formula, symmetry, case, theory, remark, result, observed
Al₃AsSb₂, "P3m1, No. 156", -, GW (G0W0 from PBE), -, calculated smallest direct gap 1.129 eV, -
NaCdSb, "Pnma, No. 62", (001) plane strained biaxially by +1.6%, GGA-PBEsol, -, volume 26.8 Å³ per atom, -
WMoSe₂Te₂, "P3m1, No. 156", (0001) plane strained biaxially by +1%, rev-vdW-DF2, -, strain normal to the (0001) plane -0.462 %, -
Al₂PAs, "R3m, No. 160", -, GGA-PBE, -, hole mass (harmonic mean over directions) 0.277 m_e; shear modulus (Hill average) 43.33 GPa; Young's modulus (Hill average) 108.9 GPa; elastic constant C11 140.4 GPa; elastic constant C12 46.05 GPa, -
VSi, "Amm2, No. 38", -, GGA-PBE, -, density 4.968 g/cm³; mean distance to the nearest neighbour 2.531 Å; lattice constant a 3.882 Å; lattice constant b 3.003 Å; lattice constant c 4.532 Å; shortest distance from V to another atom 2.531 Å, -
As (arsenic), "Pm3̄m, No. 221", -, PBE+D3(BJ), -, Poisson's ratio (Hill average) 0.290; longitudinal speed of sound in a polycrystal 4.717 km/s; transverse speed of sound in a polycrystal 2.565 km/s; elastic Debye temperature 316.4 K, As (R-3m): Debye temperature 285 K (approximate value)
Ba₂LaNbO₆, "C2/m, No. 12", "-3.6% equibiaxial strain in (001), other strain components zero", PW91, -, mean electron mass 0.77 electron masses, -
Fe₅Co₄Pt, "P4/mmm, No. 123", -, SevenNet-l3i5 (machine-learned potential), without LO-TO splitting, top optical phonon 428 cm⁻¹, -
SnSSe, "R3m, No. 160", -, rev-vdW-DF2, -, density of states within about 0.2 eV of the Fermi level 0.329 states/eV per atom; mean Fermi velocity 5.635 10⁵ m/s, -
PtPdGeSi, "P2₁/m, No. 11", (100) plane strained biaxially by +0.5%, CHGNet 0.3.0 (machine-learned potential), -, "energy relative to the unstrained cell 0.166 meV/atom; mean in-plane stress, positive in tension 0.374 GPa", -
Ca₂Si₂Se₃Te₃, "Cm, No. 8", -, GGA-PBEsol, -, mean distance from the Si site to its 6 nearest neighbours 2.804 Å, -
Ta₂O₅ (tantalum pentoxide), "Pmmn, No. 59", (100) plane strained biaxially by +1%, PET-MAD-S 1.6 (machine-learned potential), -, "energy relative to the unstrained cell 2.946 meV/atom; mean in-plane stress, positive in tension 3.394 GPa", -
MgSb₂TiS₆, "R3, No. 146", -, PET-OMat-S (machine-learned potential), -, volume 22.7 Å³ per atom, -
TiZrO4, P-4m2, -, GGA-PBE, without LO-TO splitting, top optical phonon 653 cm⁻¹, "TiZrO4 (alloy, Pbcn): highest zone-centre phonon 799 cm⁻¹ (Raman spectroscopy)"
Co₂AgCu, "R3m, No. 160", "+2% equibiaxial strain in (0001), other strain components zero", EAM (force field), -, "energy relative to the unstrained cell 9.818 meV/atom; mean in-plane stress, positive in tension 5.776 GPa", -
strontiofluorite (strontium fluoride), -, (110) plane strained biaxially by +2%, PET-OMat-S (machine-learned potential), -, lowest optical phonon at the zone centre (negative if imaginary) 174.6 cm⁻¹, -
tetragonal lanthanum oxychloride, -, (001) plane strained biaxially by -3%, GGA-PBE, -, static permittivity 15.0, "LaOCl (P4/nmm): static permittivity 10.8 (nanostructure, along c)"
MgPbO₂, -, "two-dimensional (2D) nanosheet, biaxially strained in plane by +4%", GGA-PBEsol, -, mean distance to the nearest neighbour 2.189 Å; height between the outermost atoms 10.32 Å; shortest distance from O to its first shell of neighbours 2.064 Å; longest distance from O to its first shell of neighbours 2.354 Å, -
LaAgOSe, "P3m1, No. 156", -, HSE, -, calculated smallest direct gap 0.917 eV, -
PtSe, "Fm3̄m, No. 225", -, GGA-PBEsol, -, bulk modulus 155 GPa, -
palmierite-type Sr₃P₂O₈, -, +2% uniaxial deformation along [112̄0], r²SCAN, -, calculated smallest direct gap 6.532 eV, -
Na₂CoGaO₄, "P3̄m1, No. 164", -, DFT-LDA, -, calculated smallest direct gap 1.091 eV, -
Co₃Ni₃Cd₂N₂, "P4mm, No. 99", -, PET-OMat-S (machine-learned potential), -, shear modulus (Hill average) 74.83 GPa; Young's modulus (Hill average) 197.6 GPa; energy relative to the Pmmm order -3.967 meV/atom, -
Mn₂Fe₂PtNi₅, "P4mm, No. 99", +1% uniaxial deformation along [001], GGA-PBE, -, net moment 1.58 μB per atom, -
Ga₃P₂As, "P3m1, No. 156", -, SevenNet-l3i5 (machine-learned potential), -, shear modulus (Hill average) 35.98 GPa; Young's modulus (Hill average) 91.50 GPa; elastic constant C11 123.2 GPa; elastic constant C12 45.26 GPa; elastic constant C13 34.28 GPa; elastic constant C33 127.1 GPa, -
CdSnSbCl, "Amm2, No. 38", -, PET-OMAD-S (machine-learned potential), -, energy of formation -0.25 eV per atom, -
Pb3ZrSn2O9, P-3m1, on the lattice of Pb3ZrTi2O9, PBE0, -, calculated band gap 4.63 eV, -
HfMoN, Pmn21, -, PET-OMAD-S (machine-learned potential), -, energy of formation -0.99 eV per atom, -
MoCSi, "I4mm, No. 107", (001) plane strained biaxially by +1.6%, GGA-PBEsol, -, lattice constant a 2.922 Å; lattice constant c 8.225 Å; density 6.432 g/cm³; mean distance to the nearest neighbour 2.243 Å; shortest distance from C to its first shell of neighbours 2.186 Å; longest distance from C to its first shell of neighbours 2.186 Å, -
SnHg2SeTe2, P-3m1, -, TPSS, -, density of states within about 0.2 eV of the Fermi level 0.285 states/eV per atom, -
3R-MoSSe, -, -, HSE06@PBE, -, calculated band gap 1.11 eV, "MoSSe (P3m1): band gap 1.96 eV (film, 1 layer, 13 K, scanning tunnelling spectroscopy)"
CrTiCN, "Cm, No. 8", "+2.4% equibiaxial strain in (001), other strain components zero", GGA-PBEsol, -, calculated band gap 0.00 eV, -